[rigid-ion Morse (force field)] alpha-quartz SiO2: volume = 12.7 Å³ per atom; vs experiment: volume = 12.58 Å³/atom (diffraction)
[TPSS] Mo5NbTa4 (space group P4/mmm, #123) (remark: doubtful: it includes the strain energy of another functional's geometry): formation energy = -0.17 eV per atom
[HLE16] α-GeS (remark: doubtful): extinction coefficient at 589 nm = 0.021
[PBEsol+D3(BJ)] SrSnO3 (space group Imma), +3.6% uniaxial strain along [010]: volume = 13.6 Å³ per atom; vs experiment: unstrained SrSnO3 (Pnma): volume = 13.13 Å³/atom (diffraction)
[LDA] RhAgSe2 (space group R-3m, #166): lowest optical phonon at the zone centre (negative if imaginary) = 59.84 cm⁻¹
[r2SCAN] In4Al3NAs6 (space group R3m), +3% biaxial strain in the (0001) plane: energy relative to the unstrained cell = 18.30 meV/atom, mean in-plane stress, positive in tension = 3.921 GPa
[PBEsol+DMFT] InCuAg2S4 (space group I-42m, #121): largest lasting moment of a d shell in the paramagnet = 0.027 μB, largest instantaneous moment of a d shell = 0.451 μB, mass enhancement of the quasiparticles = 1.006
[HSE06] NiAs-type BaO (space group P63/mmc): elastic constant C33 = 173.6 GPa, elastic constant C44 = 22.05 GPa, Poisson's ratio (Hill average) = 0.321, longitudinal speed of sound in a polycrystal = 4.244 km/s, transverse speed of sound in a polycrystal = 2.181 km/s, elastic Debye temperature = 266.1 K; vs experiment: BaO (Fm-3m): Poisson's ratio = 0.297 (isotropic average of measured elastic constants); BaO (rock salt, Fm-3m): longitudinal speed of sound = 4.523 km/s (298 K, adiabatic, Hill average of single-crystal constants, ultrasonic pulse), transverse speed of sound = 2.436 km/s (single crystal, 298 K, Hill average from single-crystal constants, ultrasonic pulse), Debye temperature = 290.9 K (298 K, from elastic constants, Hill average of single-crystal elastic constants, ultrasonic pulse)
[r2SCAN+D3(BJ)] Ti4HfS10 (space group P-3m1, #164), -1.5% isotropic strain within the (0001) plane: strain normal to the (0001) plane = 0.629 %
[r2SCAN] CdTlN3O6 (space group R3): electron effective mass = 2.33 electron masses
[SevenNet-0 (machine-learned potential)] AuGe4P2 (space group C2/m, #12): bulk modulus = 61 GPa
[TPSS] ZrS3 (space group Cmcm, #63): hole mass (harmonic mean over directions) = 1.019 m_e; vs experiment: ZrS3 (P21/m): hole mass = 0.49 m_e (along a, nano-ARPES)
[PBEsol] Ta7PbO9 (space group P4/mmm, #123): bulk modulus = 234 GPa
[PBEsol] MgGaInS4 (space group R3m, #160): elastic Debye temperature = 245.8 K
[M11] ZnCd4STeSe3 (space group C2, #5), +2.4% axial strain along [010] at fixed cross-section: calculated smallest direct gap = 6.448 eV
[r2SCAN] CoRh (space group C2/m, #12) (remark: doubtful: it includes the strain energy of another functional's geometry): formation energy = 0.05 eV per atom
[r2SCAN] CdIr7 (space group Fm-3m, #225): density = 20.64 g/cm³, mean distance to the nearest neighbour = 2.747 Å, lattice constant a = 7.771 Å, mean distance from the Cd site to its 12 nearest neighbours = 2.747 Å
[PET-OMAD-S (machine-learned potential)] Cd3MgSe3Te (space group Pmm2, #25), -0.5% isotropic strain within the (001) plane: volume = 23.0 Å³ per atom
[LAK] 2H-WTe2 (space group P63/mmc), at 3 GPa: calculated smallest direct gap = 1.199 eV
[PET-OMat-S (machine-learned potential)] In2Au2Co (space group P3m1, #156): elastic constant C44 = 32.89 GPa, Poisson's ratio (Hill average) = 0.381, longitudinal speed of sound in a polycrystal = 3.152 km/s, transverse speed of sound in a polycrystal = 1.384 km/s, elastic Debye temperature = 172.4 K
[r2SCAN+D3(BJ)] AsS (space group Cmc21), at 4.5 GPa: density of states within about 0.4 eV of the Fermi level = 0.321 states/eV per atom, enthalpy relative to the C2/c structure = 207.8 meV/atom
[PET-OMat-S (machine-learned potential)] Au3CuMn2 (space group Cmmm, #65) (remark: doubtful: it relaxed to a cell whose proportions differ from the given one's by over 8%): formation energy = -0.06 eV per atom
[optB88-vdW] NiCo3Zr2 (space group R-3m, #166): density of states within about 0.2 eV of the Fermi level = 1.237 states/eV per atom
[PBEsol] LiSeAsO (space group Cm): volume = 18.3 Å³ per atom